First-principles data

## Tl2Si2O5 [Fm-3]
r2SCAN results
cell volume per atom: 20.6 Å³/atom

## BaPd3Hf4O12 (barium palladium hafnium oxide) [Im-3]
the Bethe-Salpeter equation (on r2SCAN's bands) results
BSE binding energy of the lowest singlet exciton: 1.052 eV
first bright exciton energy above S_1: 848 meV
E(first non-dark singlet) − E(S_1): 848 meV
total oscillator strength f_tot of the first bright exciton: 0.20 per nm³
lowest bright exciton oscillator strength for optimally polarised light: 0.2 per nm³
singlet–triplet exchange splitting of the lowest exciton: 521.3 meV

## rock-salt germanium selenide, (210) facet
r2SCAN results
remark: perhaps lowered by a distortion
E_surf: 0.19 J/m^2

## MgZnTe3 (magnesium zinc telluride) [Pnma]
r2SCAN+rVV10 results
G-modulus: 23 GPa
elastic modulus: 58 GPa

## ZnMoO4 [P2/c]
r2SCAN results
bulk modulus K: 148 GPa

## RbBiS2 (rubidium bismuth sulfide) [R-3m]
r2SCAN results
bulk modulus K: 42 GPa

## HgPd3Au4Po4Te6 [C2/m]
r2SCAN, intrinsic part, bands filled at 300 K results
spin Hall conductivity σ_SH from the r2SCAN meta-GGA: 465 ħ/e S/cm
unconventional spin Hall conductivity (r²SCAN, spin polarisation along the spin flow): 214 ħ/e S/cm

## paracostibite cobalt antimony sulfide
r2SCAN results
G-modulus: 91 GPa
elastic modulus: 218 GPa

## inverse spinel nickel aluminate [Imma], temperature: 300
Boltzmann equation in r2SCAN+U results
average frequency-normalised phonon broadening at room temperature from r2SCAN+U Boltzmann transport calculations: 0.60 %
wave-like tunneling fraction of the lattice thermal conductivity at room temperature from the Boltzmann transport equation with r2SCAN+U: 1.00 %

## Pd5Ag3Au4 [P-4m2], spin-orbit: if heavy
the Boltzmann equation for a metal (r2SCAN, scaled by Ziman's formula, with PBEsol's spin-orbit correction) results
r2SCAN Ziman electron-phonon resistivity at 77 K, SOC-corrected where applicable: 0.77 μΩ·cm

## LiGe [Cmcm]
r2SCAN results
cell volume per atom: 17.0 Å³/atom
expt.: LiGe (I41/a): volume = 17.23 Å³/atom (293 K, diffraction)

## TlIn5P6 [P31m], bands: hse06, direction: fastest, kelvin: 300, field: 100, length: 50, alpha: 1.11
ensemble Monte Carlo (on r2SCAN's valleys corrected by HSE06, with an input set by hand) results
remark: with an input chosen by hand
average electron velocity over the first 50 nm at 100 kV/cm: 5.72 10⁷ cm/s
electron mobility parallel to the electric field (Monte Carlo): 5900 cm² V⁻¹ s⁻¹

## tetragonal TaNi3
r2SCAN results
formation energy: -0.34 eV atom⁻¹

## IrTe3 (iridium telluride) [Pca21], (100) facet
r2SCAN+rVV10 results
E_surf: 0.71 J/m^2

## UMgAsN [P4/nmm]
HSE06 results
computed band gap: 0.55 eV

## TiWSi4 (titanium tungsten silicide) [P4/mmm]
PBEsol results
bulk modulus K: 188 GPa

## BaIrAl4Si2 (barium iridium aluminum silicide) [P4/mmm]
r2SCAN, with independent particles results
film extinction coefficient at 193 nm: 2.19
Re(ñ) of the film at 193 nm: 1.24
thickness giving an optical density (OD) of 3 at a wavelength of 193 nm: 51 nm

## HgCdZn2S4 (mercury cadmium zinc sulfide) [I-42m]
r2SCAN, averaged at 300 K, over all directions results
⟨m_h*⟩: 0.69 m_e

## AgAlP2S6 [P-31c]
r2SCAN+rVV10 results
G-modulus: 20 GPa
elastic modulus: 50 GPa

## Tl3BSe3 [P63/m]
HSE06 results
computed band gap: 2.14 eV

## SrPtSb [P-6m2]
r2SCAN results
633 nm reflectivity contrast between light polarizations: 41 points
average interband ε_2 from 800 to 2500 nm: 8.9
mean absorption cross section per unit volume of a small sphere in water at wavelengths from 700 to 1350 nm: 5.5 μm² per μm³
mean absorption cross section per unit volume of a small sphere in water at wavelengths from 400 to 700 nm: 23.0 μm² per μm³

## Ho4Sb3 (holmium antimonide) [I4/mmm]
PBEsol results
cell volume per atom: 27.3 Å³/atom
expt.: Ho4Sb3 (I-43d): volume = 26.67 Å³/atom (diffraction)

## Lu3Ni2Sb3O14 [C2], temperature: 300
Boltzmann equation in PET-OMat, on a structure that the potential relaxed and DFT didn't results
Tr(κ_L)/3 at room temperature (BTE, ML interatomic potential): 1.42 W/m·K
largest principal value of the lattice thermal conductivity tensor at room temperature (machine learning interatomic potential, phonon BTE): 1.59 W/m·K
Boltzmann-transport lattice thermal conductivity κ_l along the poorest-conducting direction at room temperature from a machine-learned force field: 1.33 W/m·K
ratio of maximum to minimum directional lattice thermal conductivity at room temperature from the Boltzmann transport equation with a machine learning interatomic potential: 1.20
orientation-averaged phonon thermal conductivity at room temperature excluding phonon-isotope scattering (BTE with MLIP force constants): 1.42 W/m·K
mean ratio of phonon linewidth to phonon frequency at room temperature from the Boltzmann equation with MLIP force constants: 7.53 %

## PdAs2Se2 [R-3m]
r2SCAN+rVV10 results
crystal density: 6.66 g/cm^3
energy relative to competing phases: 92 meV atom⁻¹
E_coh: 3.38 eV atom⁻¹
N(E_F): 0.37 per eV per atom

## Ba2SiSb4 [I-42d], temperature: 300, bands: hse06, carriers: electrons, doping: 19
strained cells' stresses (r2SCAN) results
longitudinal modulus used as AMSET input: 56 GPa

## Li2Ti3Pd2CuIn3 [I-4m2]
HSEsol results
cell volume per atom: 16.0 Å³/atom

## K6O (potassium oxide) [I4/mmm], (001) facet
r2SCAN results
work function φ: 2.14 eV

## TlPbZrTaO6 [Pmn21]
r2SCAN results
crystal density: 9.31 g/cm^3
energy relative to competing phases: 29 meV atom⁻¹
E_coh: 6.15 eV atom⁻¹

## Pd-Pt compound Pd2Pt [P-3m1], (0001) facet
r2SCAN+rVV10 results
E_surf: 1.98 J/m^2

## tellurium disulfide [R-3m]
HSE06, on the structure from r2SCAN+D4, of the electrons alone, at long wavelengths results
Δn (HSE06): 1.707
refractive index n (HSE06): 3.694

## Na4F (sodium fluoride) [R-3m]
anisotropic Eliashberg theory in r2SCAN results
anisotropic Eliashberg T_c (r2SCAN): 0.0 K

## Cu3Ga3Al [P-3m1]
r2SCAN results
bulk modulus K: 103 GPa